First-principles data

rubidium lithium lutetium chloride Rb2LiLuCl6 (R-3m) by WC -> theoretical bandgap 5.07 eV
silver gallium aluminum oxide Ag2GaAlO4 (C2/m) by mBJ -> conduction-band effective mass 0.38 mₑ
La2SSe2 (P-6m2), -2.4% biaxial strain in the (10-10) plane by GW (G0W0 from PBE) -> theoretical min. direct gap 2.463 eV
Ga2In2N3Sb (Amm2) by PET-OMAD-S (machine-learned potential) -> arithmetic mean of the Voigt and Reuss shear moduli 29.65 GPa, Hill-averaged Young's modulus 79.02 GPa, νH 0.333, longitudinal sound velocity vl (polycrystalline) 4.302 km s⁻¹, polycrystalline transverse sound velocity 2.155 km s⁻¹, ΘD (elastic) 278.1 K
CdRuP2 (R3m) by GGA-PBEsol -> ΔHf 0.10 eV atom⁻¹
Mg3CoF8 (Cmmm), +2% biaxial strain in the (100) plane by MACE-MPA-0 (machine-learned potential) -> strain energy Es 6.387 meV/atom, average in-plane stress (tensile positive) 4.236 GPa
Li4AsCl (R-3m) by HSE06@PBE -> theoretical min. direct gap 1.064 eV
silver bismuth vanadium oxide AgBiV2O7 (C2) by PET-OMAD-S (machine-learned potential) -> arithmetic mean of the Voigt and Reuss shear moduli 21.12 GPa, Hill-averaged Young's modulus 56.15 GPa
AlBN2 (P-4m2) by GGA-PBEsol -> theoretical min. direct gap 2.919 eV
indium gallium arsenide InGa2As3 (Imm2), +3% uniaxial strain along [001] by GFN1-xTB (tight binding) -> lowest optical phonon frequency at Γ (imaginary shown as negative) 37.34 cm⁻¹
B1 SiC by LDA -> average volume per atom 8.1 Å^3/atom; vs observed: SiC (R3m): volume 10.33 Å³/atom (diffraction)
SnGeSi4 (P3m1), +0.75% uniaxial strain along [1-100] by GFN1-xTB (tight binding) -> lowest optical phonon frequency at Γ (imaginary shown as negative) 42.27 cm⁻¹
Pb4Zr2Sb2O13 (Imm2), -1.2% uniaxial strain along [100] by rSCAN -> conduction-band effective mass 0.36 mₑ
WMoCo6 (P-6m2), at 10 GPa by GGA-PBEsol -> average volume per atom 10.8 Å^3/atom
manganese selenide MnSe (I-4m2), -2.4% biaxial strain in the (110) plane by GGA-PBE -> maximum zone-centre phonon frequency ω_max of the modelled cell 218.9 cm⁻¹, maximum local spin moment 4.098 Bohr magnetons, strain energy Es 3.612 meV/atom, average in-plane stress (tensile positive) -0.955 GPa
B2NAs (P-4m2), +1% biaxial strain in the (110) plane, other dimensions held by MACE-MPA-0+D3(BJ) (machine-learned potential) (remark: doubtful: it relaxed to a cell whose proportions differ from the given one's by over 8%) -> lowest optical phonon frequency at Γ (imaginary shown as negative) 309.9 cm⁻¹
GeSb2Te4, ultrathin sheet by HSE -> electron affinity (EA) 3.98 eV
thallium aluminum oxide TlAlO2 (Fd-3m) by HSE06@PBE -> theoretical min. direct gap 3.746 eV
thulium nickel carbide TmNi4C4 (P42/n) by GGA-PBE -> ΔHf 0.11 eV atom⁻¹
SiGe (I-4m2) by RPBE (remark: without LO-TO splitting) -> maximum zone-center phonon frequency (no LO-TO splitting) 455 cm⁻¹; vs observed: Si0.5Ge0.5 (diamond-type random alloy, Fd-3m): highest zone-centre phonon 490 cm⁻¹ (film, 300 K, Raman scattering)
barium bismuth tantalum oxide Ba2BiTaO6 (R-3), +1.6% biaxial strain in the (0001) plane by r²SCAN -> conduction-band effective mass 0.53 mₑ
tin zinc oxide SnZnO2 (P4mm), at 2 GPa by PBE+D3(BJ) -> average volume per atom 15.5 Å^3/atom
potassium lithium gold oxide KLi2AuO2 (I4mm), +0.5% uniaxial strain along [110] by GGA-PBE -> strain energy Es 0.095 meV/atom, uniaxial stress σ (positive in tension) 0.405 GPa
VWSe2Te2, ultrathin sheet by GGA-PBEsol -> average DOS within approximately ±0.2 eV of the Fermi level 0.490 states/eV per atom